Simulation summary

crystal & symmetry & system & theory & remark & volume [Å³/atom] & measured \\
\hline
La3Bi2S & Immm & - & HSE & - & 32.7 & - \\
TiMgN₂ & #59 & - & r²SCAN & - & 12.0 & - \\
ordered Hg₀.₅Zn₀.₅Se₀.₂₅S₀.₇₅ & #5 & - & PET-OMAD-S (machine-learned potential) & - & 22.8 & - \\
Ba3TaNbO8 & R3m & - & r²SCAN & - & 17.5 & - \\
AlGa₃N₃Sb & #8 & -2.4% biaxial strain in the (001) plane & GGA-PBEsol & - & 14.2 & - \\
Ga₇P₃Bi₃Sb & #160 & - & GGA-PBEsol & - & 26.0 & - \\
Hf4Sn2Bi5Sb & Fmm2 & - & r²SCAN & - & 25.5 & - \\
ordered Si₀.₅Ge₀.₃₇₅Sn₀.₁₂₅ & #156 & - & LDA & - & 22.2 & - \\
ordered Ga₀.₅Al₁.₅PBi & #160 & +0.75% biaxial strain in the (0001) plane & HSE03 & - & 26.2 & - \\
SiC & I212121 & +1% biaxial strain in the (001) plane & Tersoff (force field) & doubtful: it relaxed to a cell whose proportions differ from the given one's by over 8% & 11.3 & unstrained SiC (51-layer polytype, R3m): volume 10.34 Å³/atom (diffraction) \\
Ga₂InBAs₃P & #8 & - & r²SCAN & - & 21.0 & - \\
Ag₅ZrO₃ & #157 & - & HSE & - & 15.8 & - \\